[DFT-r2SCAN] CrCu8 in I4/mmm: V/N = 11.9 Å^3/atom
[r²SCAN+D3(BJ)-ATM] Cd2HgTe3 in Pmn2_1: V/N = 34.8 Å^3/atom
[DFT-r2SCAN] Sc3Zr in P6_3/mmc: V/N = 24.3 Å^3/atom
[DFT-PBEsol] Zr3TiCo4Ge4 in Cm: V/N = 14.9 Å^3/atom
[PET-OMat-S (machine-learned potential)] nickel metasilicate in C2/c: V/N = 11.1 Å^3/atom
[DFT-PBEsol] Pd4Fe3Pt5Co4Ni4 in I4mm: V/N = 12.7 Å^3/atom
[PET-OMat-S (machine-learned potential)] L12 VPt3: V/N = 15.0 Å^3/atom [lab value: volume = 14.59 Å³/atom (diffraction)]
[SevenNet-0 (machine-learned potential)] ScInSe2 in R-3m: V/N = 26.2 Å^3/atom